Within HSE06, ordered LiIn0.5Al0.5Se2 [I-4] is found to have a highest zone-centre vibration of the computed cell of 361.8 cm⁻¹.

Li2PbGeSe2S2 [Fmm2] was studied in WC, where its highest zone-centre vibration of the computed cell equals 377.8 cm⁻¹ and its energy of mixing from Li2PbGeSe4 and Li2PbGeS4 in the I-42m structure equals 1.657 meV/atom.

SrInAlTeSe3 [Aem2] was studied in r2SCAN, where its highest zone-centre vibration of the computed cell equals 371.2 cm⁻¹ and its energy of mixing from SrInAlTe4 and SrInAlSe4 in the P4/nbm structure equals 14.44 meV/atom.

Sb2Te3 [Pnma] was studied in rVV10, where its highest zone-centre vibration of the computed cell equals 158.6 cm⁻¹ and its hole mass (harmonic mean over directions) equals 1.047 m_e. In experiments on Sb2Te3 (R-3m), the hole mass is 0.34 m_e (lower valence band, pocket principal axis m2).

LiCuS [Cmcm] was studied in HSE12s, where its highest zone-centre vibration of the computed cell equals 362.4 cm⁻¹.

Within WC, CdGeO3 [R-3c] is found to have a highest zone-centre vibration of the computed cell of 713.5 cm⁻¹.

Within optPBE-vdW, SiTe2 [Ibam] is found to have a highest zone-centre vibration of the computed cell of 390.6 cm⁻¹.

Within PBE0, Zr3N4 [Fd-3m] is found to have a highest zone-centre vibration of the computed cell of 801.2 cm⁻¹.

Hg4SeS2Te [Pm] was studied in r2SCAN, where its highest zone-centre vibration of the computed cell equals 244.4 cm⁻¹ and its energy of mixing from Hg4S3Te and Hg4Se3Te in the Amm2 structure equals 4.266 meV/atom.

Within PET-OMat-S (machine-learned potential), TaNbV3Al [R3m] is found to have a highest zone-centre vibration of the computed cell of 448.4 cm⁻¹ and an energy of mixing from Nb2V3Al and Ta2V3Al in the R-3m structure of -1.066 meV/atom.

layered LiCrO2 [R-3m] was studied in PBEsol, where its highest zone-centre vibration of the computed cell equals 564.5 cm⁻¹ and its largest spin moment on one atom equals 2.533 μB. In the lab, it shows an ordered moment of 2.68 μB (for Cr, give or take 0.13).

ordered Al0.75In0.25N [P-43m] was studied in r2SCAN, where its highest zone-centre vibration of the computed cell equals 702.5 cm⁻¹ and its energy of mixing from AlN and InN in the F-43m structure equals 61.19 meV/atom.

SrCuAgTe2 [I-4m2] was studied in PET-OMat-S (machine-learned potential), where its highest zone-centre vibration of the computed cell equals 142.2 cm⁻¹ and its energy of mixing from SrAg2Te2 and SrCu2Te2 in the I4/mmm structure equals 30.08 meV/atom.

Within r2SCAN, CrNi4 [I4/m] (remark: doubtful: a missing or small moment may come from starting with too little spin, or none) is found to have a highest zone-centre vibration of the computed cell of 290.1 cm⁻¹.

SbNbO4 [Cmc21] was studied in HSE06, where its highest zone-centre vibration of the computed cell equals 912.1 cm⁻¹.

ordered Zn0.25Cd0.5Hg0.25S [P-42m] was studied in HSE06, where its highest zone-centre vibration of the computed cell equals 296.8 cm⁻¹ and its energy of mixing from Cd3HgS4 and Zn3HgS4 in the P-43m structure equals 5.116 meV/atom.

WNbRuNi [P-1] was studied in r2SCAN, where its highest zone-centre vibration of the computed cell equals 255.9 cm⁻¹.

Within PBEsol, Na2ZrCl6 [I4/m] is found to have a highest zone-centre vibration of the computed cell of 335.6 cm⁻¹.

SrVNO2 [P4mm] (lattice parameters set to SrNbNO2 values) was studied in r2SCAN, where its highest zone-centre vibration of the computed cell equals 1033 cm⁻¹.

Within PET-OMat-S (machine-learned potential), SiO2 [Ama2] is found to have a highest zone-centre vibration of the computed cell of 1186 cm⁻¹.

SrCa2In2As4 [C2/m] was studied in HSE06, where its highest zone-centre vibration of the computed cell equals 226.1 cm⁻¹ and its energy of mixing from Sr3In2As4 and Ca3In2As4 in the C2/m structure equals 5.381 meV/atom.

Within PBEsol, SrCaSF2 [I4mm] ((1,1) superlattice) is found to have a highest zone-centre vibration of the computed cell of 355.8 cm⁻¹.

Within PET-OMat-S (machine-learned potential), NaLiPbGeS4 [I-4] is found to have a highest zone-centre vibration of the computed cell of 381.3 cm⁻¹.

Within PBEsol, CoGa2Se4 [I-42m] (ε_biax = +0.75% in the (001) plane) is found to have a highest zone-centre vibration of the computed cell of 271.8 cm⁻¹, a largest spin moment on one atom of 2.030 μB, an energy relative to the unstrained cell of 0.559 meV/atom and a mean in-plane stress, positive in tension of 0.514 GPa.

Within MACE-MPA-0+D3(BJ) (machine-learned potential), Sr3GeO [Imma] is found to have a highest zone-centre vibration of the computed cell of 333.7 cm⁻¹.

NaSrZnAs [Imm2] was studied in PBEsol, where its highest zone-centre vibration of the computed cell equals 170.3 cm⁻¹.

Within r2SCAN, MgHfO3 [R-3] is found to have a highest zone-centre vibration of the computed cell of 674.8 cm⁻¹.

Within PET-OMat-S (machine-learned potential), Fe2SiGe [P4/mmm] is found to have a highest zone-centre vibration of the computed cell of 334.4 cm⁻¹ and an energy of mixing from FeSi and FeGe in the Pm-3m structure of 38.33 meV/atom.

Within r2SCAN, Sr2PtO4 [Cmmm] is found to have a highest zone-centre vibration of the computed cell of 531.1 cm⁻¹.

Within PET-OMAD-S+D3(BJ) (machine-learned potential), K2TeBr4I2 [I4/mmm] is found to have a highest zone-centre vibration of the computed cell of 204.3 cm⁻¹.

Within HSE12s, CsKAgF5 [Pmmm] (remark: doubtful: it relaxed to a cell whose proportions differ from the given one's by over 8%) is found to have a highest zone-centre vibration of the computed cell of 589.6 cm⁻¹ and an energy of mixing from Cs2AgF5 and K2AgF5 in the P4/mmm structure of -0.086 meV/atom.

SnSiS2Te2 [P21] was studied in rVV10, where its highest zone-centre vibration of the computed cell equals 485.8 cm⁻¹ and its energy of mixing from SiSTe and SnSTe in the P21/c structure equals 2.491 meV/atom.